Calculated properties

InAlSe2 (C2/c) / HSE06 hybrid DFT / theoretical electronic band gap: 1.66 eV
InSiO3 (C2/c, monoclinic) / HSE06 hybrid DFT / theoretical electronic band gap: 3.56 eV
SnGe7 (I-42m) / HSE06 hybrid DFT / theoretical electronic band gap: 0.32 eV; vs lab value: SnGe7 (alloy, Fd-3m): band gap 0.44 eV (film, 295 K, micro-photoluminescence peak of the direct band-edge emission)
CaNbO3 (P-1, triclinic) / HSE06 hybrid DFT / theoretical electronic band gap: 1.89 eV
K2BaO2 (P-3m1, trigonal) / HSE06 hybrid DFT / theoretical electronic band gap: 3.75 eV
Nb3PdPt6Au2 (Cm, monoclinic) / r2SCAN meta-GGA / theoretical electronic band gap: 0.00 eV
BaIr2GaAl (P4/nmm) / r2SCAN+rVV10 / theoretical electronic band gap: 0.00 eV
Ca2Hf7O16 (P-31m, trigonal) / HSE06 hybrid DFT / theoretical electronic band gap: 5.55 eV
BeB2O4 (I-42d, tetragonal) / HSE06 hybrid DFT / theoretical electronic band gap: 9.62 eV
CsSi9P3 (Pmmn) / HSE06 hybrid DFT / theoretical electronic band gap: 0.91 eV
CaLuHfO3N (Pnma) / PBE0 / theoretical electronic band gap: 4.46 eV
InAs2O6 (P2_1/c, monoclinic) / HSE06 hybrid DFT / theoretical electronic band gap: 4.03 eV
W7Se22 (P1, triclinic) / HSE06 hybrid DFT / theoretical electronic band gap: 1.83 eV
Cs4NaSnWO3F9 (R3m, rhombohedral) / HSE06 hybrid DFT / theoretical electronic band gap: 5.33 eV
TlScHfSe4 (Pnma, orthorhombic) / HSE06 hybrid DFT / theoretical electronic band gap: 1.54 eV
lanthanum oxysulphate (C2/c, monoclinic) / an optimally tuned hybrid with spin-orbit coupling / theoretical electronic band gap: 7.64 eV; vs lab value: band gap 5.3 eV (monoclinic)
Ge5Se4S (C2/m, monoclinic) / HSEsol / theoretical electronic band gap: 0.00 eV
LiAlC (R-3m, rhombohedral) / r2SCAN meta-GGA / theoretical electronic band gap: 1.29 eV
Ba3ScSb3 (Cmce, orthorhombic) / HSE06 hybrid DFT / theoretical electronic band gap: 1.34 eV
Zr6Al4N3 (C2/m, monoclinic) / r2SCAN meta-GGA / theoretical electronic band gap: 0.00 eV
caesium telluride (Pnma, orthorhombic) / HSE06 hybrid DFT / theoretical electronic band gap: 2.65 eV; vs lab value: band gap 3.2 eV (p-type)
zinc-blende cadmium(II) selenide / DD-RSH-CAM with spin-orbit coupling / theoretical electronic band gap: 1.85 eV; vs lab value: band gap 1.7 eV (sphalerite, 300 K, direct)
Hg2Nb2O7 (Ima2, orthorhombic) / HSE06 hybrid DFT / theoretical electronic band gap: 2.08 eV; vs lab value: Hg2Nb2O7 (Fd-3m): band gap 1.8 eV (n-type electrode)
Be3Ga2Si6O18 (C2, monoclinic) / HSE06 hybrid DFT / theoretical electronic band gap: 6.63 eV